- Sr2PdPtO6 (R-3): r2SCAN shear modulus 57.7 GPa, Young's modulus 155 GPa, Poisson's ratio σ 0.34, ρ 7.65 g/cm^3, bulk modulus under hydrostatic loading 161 GPa, universal anisotropy 0.15
- Pd4PtAu4 (I4/mmm, No. 139): r2SCAN shear modulus 46.6 GPa, Young's modulus 129 GPa, Poisson's ratio σ 0.38, ρ 16.2 g/cm^3, bulk modulus under hydrostatic loading 180 GPa, universal anisotropy 0.84
- YIrF6 (R-3, No. 148): r2SCAN shear modulus 15.6 GPa, Young's modulus 35.4 GPa, Poisson's ratio σ 0.13, ρ 5.50 g/cm^3, bulk modulus under hydrostatic loading 12.1 GPa, universal anisotropy 6.0
- BaPr2CuO5 (P4/mbm, No. 127): r2SCAN shear modulus 63.0 GPa, Young's modulus 163 GPa, Poisson's ratio σ 0.29, ρ 6.96 g/cm^3, bulk modulus under hydrostatic loading 131 GPa, universal anisotropy 0.30
- MgZrPtCu (F-43m, No. 216): r2SCAN shear modulus 44.8 GPa, Young's modulus 121 GPa, Poisson's ratio σ 0.35, ρ 9.30 g/cm^3, bulk modulus under hydrostatic loading 136 GPa, universal anisotropy 0.58
- Cr5Te6Se2 (C2/m, No. 12): r2SCAN shear modulus 24.3 GPa, Young's modulus 61.4 GPa, Poisson's ratio σ 0.26, ρ 6.07 g/cm^3, bulk modulus under hydrostatic loading 41.9 GPa, universal anisotropy 0.42
- Er2FeC4 (Ibam, No. 72): r2SCAN shear modulus 73.4 GPa, Young's modulus 191 GPa, Poisson's ratio σ 0.30, ρ 8.36 g/cm^3, bulk modulus under hydrostatic loading 158 GPa, universal anisotropy 1.1
- sulphur (C2, No. 5): r2SCAN+rVV10 shear modulus 8.9 GPa, Young's modulus 22.1 GPa, Poisson's ratio σ 0.25, ρ 2.12 g/cm^3, bulk modulus under hydrostatic loading 11.5 GPa, universal anisotropy 2.6 [experiment: S (Fddd): Young's modulus = 19.5 GPa, bulk modulus = 7.61 GPa (298 K); S (S8 molecular solid, Fddd): density = 2.07 g/cm³ (298 K); S (amorphous, glassy): Poisson's ratio = 0.379 (273 K); S (orthorhombic, Fddd): shear modulus = 5.3 GPa (single crystal, 298 K, isotropic average)]
- barium monoxide (P6_3/mmc, No. 194): r2SCAN shear modulus 31.2 GPa, Young's modulus 82.1 GPa, Poisson's ratio σ 0.32, ρ 6.05 g/cm^3, bulk modulus under hydrostatic loading 74.8 GPa, universal anisotropy 0.19 [experiment: BaO (Fm-3m): shear modulus = 36 GPa (298 K), Poisson's ratio = 0.297 (isotropic average of measured elastic constants); BaO (rock salt, Fm-3m): density = 6.001 g/cm³ (296 K, X-ray density), bulk modulus = 72 GPa (280 K, adiabatic, Hill average of single-crystal constants, ultrasonic pulse)]
- Ba2Mg6Al3 (P-62m, No. 189): r2SCAN shear modulus 16.4 GPa, Young's modulus 42.1 GPa, Poisson's ratio σ 0.28, ρ 2.61 g/cm^3, bulk modulus under hydrostatic loading 32.4 GPa, universal anisotropy 0.11
- SrCa2SnSe4 (P2/m, No. 10): r2SCAN+rVV10 shear modulus 31.6 GPa, Young's modulus 78.8 GPa, Poisson's ratio σ 0.25, ρ 4.56 g/cm^3, bulk modulus under hydrostatic loading 52.1 GPa, universal anisotropy 0.94
- BiCrSnO6 (P4_2nm, No. 102): r2SCAN+U shear modulus 92.1 GPa, Young's modulus 238 GPa, Poisson's ratio σ 0.29, ρ 7.37 g/cm^3, bulk modulus under hydrostatic loading 188 GPa, universal anisotropy 1.9
- Ti4VPd (C2/m, No. 12): r2SCAN shear modulus 62.7 GPa, Young's modulus 162 GPa, Poisson's ratio σ 0.30, ρ 5.98 g/cm^3, bulk modulus under hydrostatic loading 132 GPa, universal anisotropy 0.34
- MnIn4SnS8 (R3m, No. 160): r2SCAN shear modulus 23.4 GPa, Young's modulus 62.2 GPa, Poisson's ratio σ 0.33, ρ 4.58 g/cm^3, bulk modulus under hydrostatic loading 60.0 GPa, universal anisotropy 0.53
- Pd3PtB (Immm, No. 71): r2SCAN shear modulus 41.1 GPa, Young's modulus 115 GPa, Poisson's ratio σ 0.40, ρ 12.7 g/cm^3, bulk modulus under hydrostatic loading 190 GPa, universal anisotropy 0.50
- Li2Sr4Al2Ta2ON8 (P21/c): r2SCAN shear modulus 52.5 GPa, Young's modulus 131 GPa, Poisson's ratio σ 0.25, ρ 5.35 g/cm^3, bulk modulus under hydrostatic loading 81.7 GPa, universal anisotropy 0.67
- LaMg2Ni9 (R-3m, No. 166): r2SCAN shear modulus 64.9 GPa, Young's modulus 169 GPa, Poisson's ratio σ 0.30, ρ 7.39 g/cm^3, bulk modulus under hydrostatic loading 140 GPa, universal anisotropy 0.21 [experiment: density = 7.11 g/cm³]
- SrY5Mg6 (Immm, No. 71): r2SCAN shear modulus 22.9 GPa, Young's modulus 57.6 GPa, Poisson's ratio σ 0.26, ρ 3.23 g/cm^3, bulk modulus under hydrostatic loading 39.2 GPa, universal anisotropy 2.7
- ScNiPdAl (F-43m, No. 216): r2SCAN shear modulus 50.9 GPa, Young's modulus 137 GPa, Poisson's ratio σ 0.34, ρ 6.64 g/cm^3, bulk modulus under hydrostatic loading 143 GPa, universal anisotropy 0.36
- Ti6RhGe2 (P-62m, No. 189): r2SCAN shear modulus 63.7 GPa, Young's modulus 165 GPa, Poisson's ratio σ 0.30, ρ 6.08 g/cm^3, bulk modulus under hydrostatic loading 135 GPa, universal anisotropy 0.94
- Ba2Zn2Ge (C2/m, No. 12): r2SCAN shear modulus 17.8 GPa, Young's modulus 44.6 GPa, Poisson's ratio σ 0.25, ρ 5.12 g/cm^3, bulk modulus under hydrostatic loading 29.4 GPa, universal anisotropy 0.29
- K(HF)(H2PO4) (P2_1/c, No. 14): r2SCAN shear modulus 9.7 GPa, Young's modulus 25.4 GPa, Poisson's ratio σ 0.31, ρ 2.20 g/cm^3, bulk modulus under hydrostatic loading 21.4 GPa, universal anisotropy 1.7
- Mn4Co8Al3Ge (R-3m): r2SCAN shear modulus 118 GPa, Young's modulus 295 GPa, Poisson's ratio σ 0.25, ρ 7.71 g/cm^3, bulk modulus under hydrostatic loading 200 GPa, universal anisotropy 0.90
- MnAg3Zn4 (P4/mmm, No. 123): r2SCAN shear modulus 31.7 GPa, Young's modulus 86.4 GPa, Poisson's ratio σ 0.36, ρ 8.70 g/cm^3, bulk modulus under hydrostatic loading 103 GPa, universal anisotropy 4.9